Computed values

r²SCAN+U predicts that Li₂MnF₄ in C2/c has a bulk modulus K of 47 GPa.
r2SCAN meta-GGA gives SrCo₂O₄ in P2₁/m a density ρ of 5.81 g cm⁻³, a signed distance to the hull of all other phases (positive above) of 49 meV atom⁻¹ and a cohesion energy of 5.07 eV per atom.
RPBE predicts that the (013) face of Co₂Si in Pnma (slab: large) has a RPBE ΔE_ads(*O) of -0.305 eV.
When Pt3Te4 (R-3m) is measured, the volume is 23.21 Å³/atom (diffraction). r²SCAN+D4 predicts that mitrofanovite Pt3Te4 in R-3m has an atomic volume of 23.8 Å^3/atom.
HSE06 hybrid DFT gives Tm₃Au₃Bi₄ in I4̄3d (remark: 4f levels left out) a computed band gap of 0.64 eV.
r2SCAN meta-GGA predicts that the point defect Cᵢ in SrSiO₃ in P1̄ (remark: with the framework broken) has a single-atom carbon binding energy in the host of -5.20 eV.
r2SCAN meta-GGA gives Sr₂ZrO₄ in Pbam a computed band gap of 4.07 eV.
HSE06 hybrid DFT gives HfTaN3 in Pnma a valence-band Nv*K* at the HSE06 level of 1.1, a HSE06 hole effective mass along the lightest direction of 0.35 m_e, a largest eigenvalue of the HSE06 hole effective mass tensor of 1.14 m_e, a min[E_VB1(k) − E_VB2(k)] for the top two valence bands near the VBM (HSE06) of 0.52 eV, an assured hole complexity factor calculated with the HSE06 hybrid functional of 1.1 and an assured DOS mass md* for holes from HSE06 of 0.57 m_e.